1. 21R-SiC: DD-PBE0 theoretical maximum gap around the Fermi energy 2.820 eV, theoretical occupied-unoccupied gap 2.820 eV [expt.: band gap 2.86 eV (21R, exciton energy gap, at 4.2 or 6 K)]
2. GaAl2B2N5 (#44), zinc dopant on a gallium site, 1-in-5 replacement: AM05 (remark: doubtful: the moment doesn't fit the electron count, so bands are partly filled on this k-mesh) theoretical maximum gap around the Fermi energy 2.470 eV, theoretical occupied-unoccupied gap 0.000 eV
3. MgHgS2 (I-42d), neutral Mg vacancy, 40-atom cell: HSE theoretical maximum gap around the Fermi energy 1.823 eV, theoretical occupied-unoccupied gap 0.000 eV, net spin magnetisation per cell 2 Bohr magnetons, maximum spin magnetic moment on a single atom 0.278 Bohr magnetons
4. In2Ga3Al3Sb8 (#1), neutral oxygen at an interstitial site, 32-atom host supercell: r2SCAN0+SOC theoretical maximum gap around the Fermi energy 1.393 eV, theoretical occupied-unoccupied gap 1.393 eV
5. AgHg2GaTe4 (I-42m): HSE theoretical maximum gap around the Fermi energy 0.551 eV, theoretical occupied-unoccupied gap 0.551 eV
6. Li2UMo2O10 (#2), neutral oxygen vacancy (site 4 of 5), 30-atom host supercell: HSE theoretical maximum gap around the Fermi energy 3.068 eV, theoretical occupied-unoccupied gap 1.554 eV
7. Ba2In2O5 (Pmm2), neutral O vacancy (site 2 of 4), 36-atom cell: HSE theoretical maximum gap around the Fermi energy 0.819 eV, theoretical occupied-unoccupied gap 0.736 eV [expt.: Ba2In2O5 (Ima2): optical gap 2.94 eV (at an unstated temperature, by diffuse reflectance spectroscopy, on a polycrystal)]
8. CsHSe (R3m): HSE theoretical maximum gap around the Fermi energy 3.654 eV, theoretical occupied-unoccupied gap 3.654 eV